Calculated properties

Task: estimate the r2SCAN result for Sn$_{4}$GeSi$_{3}$ (space group #160) ((0001) plane strained biaxially by -1%).
Answer: DOS within ~0.2 eV of E$_{F}$ 0.191 states/eV per atom

Task: estimate the WC result for PtNi$_{3}$Si$_{4}$ (space group #6) ([100], [010] shear strain component = +1.12%).
Answer: DOS within ~0.2 eV of E$_{F}$ 0.303 states/eV per atom

Q: What does PBE give for AsVTe4 (space group Cmmm) (at 0.5 GPa)?
A: The DOS within ~0.2 eV of E$_{F}$ is 0.834 states/eV per atom, the spin polarization ratio near the Fermi energy is 35.16 % and the largest atomic spin magnetic moment is 1.360 Bohr magnetons.

Task: estimate the AM05 result for ScAuGa (space group #186) ((0001) plane strained biaxially by -0.8%).
Answer: DOS within ~0.2 eV of E$_{F}$ 0.674 states/eV per atom

Q: What does PBE give for RuCuGa$_{2}$ (space group #123) (at p = 6 GPa)?
A: The DOS within ~0.2 eV of E$_{F}$ is 0.315 states/eV per atom and the avg. Fermi velocity v$_{F}$ is 6.296 10⁵ m/s.

Q: What does PBE give for delafossite silver nickelate (space group #166) (-0.8% uniaxial strain parallel to [11$\bar{2}$0])?
A: The DOS within ~0.2 eV of E$_{F}$ is 0.519 states/eV per atom, the avg. Fermi velocity v$_{F}$ is 2.268 10⁵ m/s, the spin polarization ratio near the Fermi energy is 76.00 %, the largest atomic spin magnetic moment is 0.730 Bohr magnetons, the elastic strain energy is 0.214 meV/atom and the uniaxial stress (tension positive) is -0.724 GPa.
As measured, unstrained AgNiO2 (2H hexagonal, charge-ordered sqrt3 x sqrt3 cell, P6322) has an ordered moment of 1.522 μB (for Ni, 4 K, neutron powder diffraction).

Task: estimate the r2SCAN result for beta-PtAl.
Answer: DOS within ~0.2 eV of E$_{F}$ 0.309 states/eV per atom and avg. Fermi velocity v$_{F}$ 10.71 10⁵ m/s

Q: What does LDA give for Fe$_{7}$W (space group #229) ([110], [001] shear strain component = +2.25%)?
A: The DOS within ~0.2 eV of E$_{F}$ is 0.651 states/eV per atom, the spin polarization ratio near the Fermi energy is 3.27 %, the largest atomic spin magnetic moment is 2.307 Bohr magnetons, the elastic strain energy is 2.716 meV/atom and the τ is 3.451 GPa.

Q: What does PBEsol give for VNbCN (space group P3m1) (+3% biaxial strain in the (0001) plane)?
A: The DOS within ~0.2 eV of E$_{F}$ is 0.609 states/eV per atom, the avg. Fermi velocity v$_{F}$ is 3.461 10⁵ m/s, the elastic strain energy is 34.24 meV/atom and the ⟨σ$_{∥}$⟩ (tension positive) is 17.95 GPa.

Task: estimate the PBEsol result for Zr$_{2}$MoRu$_{3}$Si$_{3}$ (space group #38).
Answer: DOS within ~0.2 eV of E$_{F}$ 0.576 states/eV per atom

Task: estimate the r2SCAN result for NaCl-type indium(III) arsenide.
Answer: DOS within ~0.2 eV of E$_{F}$ 0.538 states/eV per atom, avg. Fermi velocity v$_{F}$ 7.888 10⁵ m/s, VRH shear modulus G 32.52 GPa, VRH-averaged elastic modulus E 84.85 GPa, elastic stiffness constant C$_{11}$ 146.9 GPa and elastic stiffness constant C$_{12}$ 35.13 GPa
Experiment gives InAs (F-43m) a shear modulus of 28 GPa and a Young's modulus of 76 GPa (polycrystal).

Q: What does rev-vdW-DF2 give for WReTe$_{4}$ (space group #187) (with the lattice vectors of TiReTe$_{4}$)?
A: The DOS within ~0.2 eV of E$_{F}$ is 0.461 states/eV per atom.